DFT results

crystal; symmetry; case; method; remark; result; experiment
BaPbOS; R3m; -; DFT-PBE; -; effective mass of electrons 0.29 m_e; -
MgZnO2; P-4m2; -1% isotropic strain within the (001) plane; DFT-PBEsol; -; calculated lowest direct band-gap energy E_dir 2.022 eV; MgZnO2 (alloy, P63mc): band gap 4.5 eV (film)
rhombohedral KNbO3; R3m; -0.8% isotropic strain within the (0001) plane; DFT-PBE; doubtful; hole conductivity effective mass (directional harmonic mean) 1.784 m_e; -
HfTa2C2Si; P-3m1; at 5 GPa; vdW-DF-cx; -; atomic volume 13.1 A^3/atom; -
Ga2S2Te; I4/mmm; -; PBE+D3; -; calculated bandgap energy 0.00 eV; -
Ge4SeTe3; C2/m; pressure: 2 GPa; HSE06@PBE; -; calculated lowest direct band-gap energy E_dir 0.415 eV; -
Th2S3-type Ti2O3; -; -; DFT-PBE; -; atomic volume 9.2 A^3/atom; Ti2O3 (R-3c): volume 10.44 Å³/atom (diffraction)
BaMoSe4; I41/a; -; DFT-PBEsol; -; effective mass of electrons 1.12 m_e; -
SnGe3O8; Cmmm; +2.4% axial strain along [010] at fixed cross-section; PBE+D3; -; hole conductivity effective mass (directional harmonic mean) 1.441 m_e; -
Ge3Si; P-4m2; -3% biaxial strain in the (100) plane, other dimensions held; DFT-PBEsol; without LO-TO splitting; highest Γ-point phonon frequency 423 cm⁻¹; -
cubic perovskite CaRuO3; -; -; PET-OMat-S (machine-learned potential); not the ground state; atomic volume 12.0 A^3/atom; CaRuO3 (Pnma): volume 11.29 Å³/atom (diffraction)
SnHfS2Se2; -; atomically thin sheet; DFT-HSE06; -; EA 6.13 eV; -
Ge4Sn; C2/m; -; GFN1-xTB (tight binding); -; atomic volume 25.7 A^3/atom; -
Cd4Se2STe; Pmm2; -1.5% uniaxial strain along [100]; r2SCAN+D3(BJ); -; effective mass of electrons 0.10 m_e; -
YGdV2O6; P4/mmm; at the lattice parameters of LaGdV2O6; DFT-HSE06; -; calculated bandgap energy 0.00 eV; -
LiGaSiO4; C2/m; pressure: 8 GPa; DFT-PBEsol; -; atomic volume 9.0 A^3/atom; LiGaSiO4 (R3) at ambient pressure: volume 11.64 Å³/atom (diffraction)
SnSi5; I-4m2; -1.2% uniaxial deformation along [100]; DFT-PBE; -; calculated bandgap energy 0.34 eV; -
Sc2AlN3; Immm; +3% isotropic strain within the (001) plane; CHGNet 0.3.0+D3(BJ) (machine-learned potential); -; atomic volume 10.6 A^3/atom; -
MnHg2TeO6; P-1; -; DFT-r2SCAN; -; maximum local spin moment 4.480 μB; -
L12 Ni3Al; -; -; DFT-PBEsol; -; net spin moment 0.17 μ_B/atom; net moment 0.0563 μB/atom (at a low temperature)
Hf2Ag; I4/mmm; at the lattice parameters of Hf2Cu; DFT (LDA); -; calculated bandgap energy 0.00 eV; -
AuCu3-type YIn3; Pm-3m; -; DFT (LDA); doubtful; average band velocity magnitude at EF 6.406 10⁵ m/s; -
MgZn4O5; Cm; -; HSE06@PBE; -; calculated bandgap energy 2.78 eV; Zn0.8Mg0.2O (alloy, wurtzite, P63mc): optical gap 3.75 eV (film, 300 K, nominal composition, Mg fraction 0.1725 by EDX, Tauc plot of absorption)
Ti4W3IrSi8; Pm; pressure: 8 GPa; DFT (LDA); -; atomic volume 13.4 A^3/atom; -
Cd2SnSe2Te; Imm2; -; DFT-PBEsol; -; "ρ 6.930 g/cm³; mean NN distance 2.872 Å; length of lattice vector a 4.156 Å; cell parameter along the b axis 5.851 Å; unit-cell edge length c 12.40 Å; average nearest-neighbor distance at the 6-coordinate Cd site 2.911 Å"; -
beta-SiC; -; (001) biaxial strain, ε∥ = +2%, ε⊥ = 0; RPBE; -; calculated lowest direct band-gap energy E_dir 4.496 eV; unstrained SiC (3C, F-43m): smallest direct gap 6.0 eV (298 K)
Al2AsSb; P-4m2; -; GW (G₀W₀@PBE); -; calculated bandgap energy 1.39 eV; -
diamond-cubic Ge; -; -; PBE0; -; calculated lowest direct band-gap energy E_dir 0.711 eV; -
SnSiGe2; Cm; -1% isotropic strain within the (100) plane; DFT-PBEsol; -; calculated bandgap energy 0.00 eV; -
MnSiCO; Cm; -; DFT-PBE; -; "hole conductivity effective mass (directional harmonic mean) 1.202 m_e; maximum local spin moment 4.058 μB"; -
Hf2TaNbC4; Imma; ordering with Imma symmetry, 62% of pairs unlike; DFT-PBE; doubtful: it includes the strain energy of another functional's geometry; energy difference ΔE with respect to the P2/m ordered configuration 12.14 meV atom⁻¹; -
paraelectric LiNbO3; -; pressure: 10 GPa; PET-OMat-S (machine-learned potential); -; atomic volume 10.4 A^3/atom; LiNbO3 (R-3c) at ambient pressure: volume 10.29 Å³/atom (diffraction)